First-principles data

Within PBEsol, ZnPd3O6 (space group No. 65) (remark: without LO-TO splitting) is found to have a highest zone-center phonon of 727 cm-1.
Within GFN1-xTB (tight binding), AlGa4P3As2 (space group No. 160) (remark: without LO-TO splitting) is found to have a highest zone-center phonon of 367 cm-1.
lanthanum yttriate (space group No. 156) (-1.5% equibiaxial strain in (0001)) was studied in r2SCAN (remark: without LO-TO splitting), where its highest zone-center phonon equals 492 cm-1.
Within PET-OMat-S (machine-learned potential), Pb2Cd2SeTe3 (space group No. 156) (remark: without LO-TO splitting) is found to have a highest zone-center phonon of 139 cm-1.
Within MACE-MPA-0 (machine-learned potential), Zn4TaPN6 (space group Cm) (remark: without LO-TO splitting) is found to have a highest zone-center phonon of 821 cm-1.
Within r2SCAN, magnesium selenide (space group No. 59) (remark: without LO-TO splitting) is found to have a highest zone-center phonon of 341 cm-1.
CoMo (space group No. 51) was studied in HSE06 (remark: without LO-TO splitting), where its highest zone-center phonon equals 264 cm-1.
CdSnSb2 (space group I-42d) was studied in PBEsol (remark: without LO-TO splitting), where its highest zone-center phonon equals 178 cm-1.
Within PBEsol, Ga4BAs5 (space group No. 160) (ε_[11-20] = -1%, uniaxial) (remark: without LO-TO splitting) is found to have a highest zone-center phonon of 615 cm-1.
InZn2 (space group No. 63) was studied in r2SCAN (remark: without LO-TO splitting), where its highest zone-center phonon equals 156 cm-1.
Hg2PdY3 (space group No. 164) was studied in HSE12s (remark: without LO-TO splitting), where its highest zone-center phonon equals 154 cm-1.
Within PET-OMat-S (machine-learned potential), AuTiZr2 (space group No. 123) (remark: without LO-TO splitting) is found to have a highest zone-center phonon of 243 cm-1.
iron monoaluminide (space group No. 74) (+2% equibiaxial strain in (001)) was studied in HSE06 (remark: doubtful: it relaxed to a cell whose proportions differ from the given one's by over 8%; without LO-TO splitting), where its highest zone-center phonon equals 364 cm-1.
Within r2SCAN, Mn3Ge (space group No. 139) (-0.5% equibiaxial strain in (100)) (remark: not the ground state; without LO-TO splitting) is found to have a highest zone-center phonon of 278 cm-1.
Within PET-MAD-S 1.6 (machine-learned potential), Pb3GeSSe3 (space group Cm) (remark: without LO-TO splitting) is found to have a highest zone-center phonon of 197 cm-1.
Ge4S2SeTe (space group R3m) was studied in PBEsol (remark: without LO-TO splitting), where its highest zone-center phonon equals 240 cm-1.
Within GAM, TiLiTe2 (space group No. 164) (remark: without LO-TO splitting) is found to have a highest zone-center phonon of 236 cm-1.
Al2CuPd (space group No. 123) was studied in MACE-MPA-0 (machine-learned potential) (remark: without LO-TO splitting), where its highest zone-center phonon equals 291 cm-1.
Within MACE-MPA-0+D3(BJ) (machine-learned potential), tetraarsenic triselenide (space group No. 166) (at 6 GPa) (remark: without LO-TO splitting) is found to have a highest zone-center phonon of 247 cm-1.
Cu2SrO2 (space group No. 141) was studied in PBEsol (remark: without LO-TO splitting), where its highest zone-center phonon equals 612 cm-1.
BaCaBiF (space group P4/nmm) was studied in PBEsol+D3 (remark: without LO-TO splitting), where its highest zone-center phonon equals 226 cm-1.
BiIn2SbSe4 (space group No. 10) (+1.6% equibiaxial strain in (001)) was studied in r2SCAN (remark: without LO-TO splitting), where its highest zone-center phonon equals 133 cm-1.
Within MACE-MPA-0 (machine-learned potential), NbTi4C4 (space group No. 87) (remark: without LO-TO splitting) is found to have a highest zone-center phonon of 661 cm-1.
Within PBEsol, Zn2CaP2 (space group No. 164) (-1.5% equibiaxial strain in (0001)) (remark: without LO-TO splitting) is found to have a highest zone-center phonon of 303 cm-1.
When ZnO (P63mc) is measured, the highest zone-centre phonon is 552 cm⁻¹ (the silent B1 mode, at 10 K, by inelastic neutron scattering, on a single crystal). Within LDA, zinc-blende ZnO (ε_[001] = -2.4%, uniaxial) (remark: without LO-TO splitting) is found to have a highest zone-center phonon of 416 cm-1.
In7As3Sb4 (space group No. 160) was studied in r2SCAN (remark: without LO-TO splitting), where its highest zone-center phonon equals 212 cm-1.
Within vdW-DF2, In4P2AsSb (space group No. 156) (-2% equibiaxial strain in (0001)) (remark: without LO-TO splitting) is found to have a highest zone-center phonon of 275 cm-1.
BaAu2SnTe4 (space group I222) was studied in r2SCAN (remark: without LO-TO splitting), where its highest zone-center phonon equals 184 cm-1.
Cu2ZrGe2 (space group No. 139) was studied in HSE06 (remark: without LO-TO splitting), where its highest zone-center phonon equals 312 cm-1.
silver metaborate (space group No. 9) was studied in PBEsol (remark: without LO-TO splitting), where its highest zone-center phonon equals 1364 cm-1.
Within r2SCAN, RhCoNb10 (space group No. 12) (+1.5% equibiaxial strain in (100)) (remark: without LO-TO splitting) is found to have a highest zone-center phonon of 246 cm-1.
Within r2SCAN, RhNb (space group No. 123) ([100], [001] shear strain component = +2.4%) (remark: without LO-TO splitting) is found to have a highest zone-center phonon of 220 cm-1.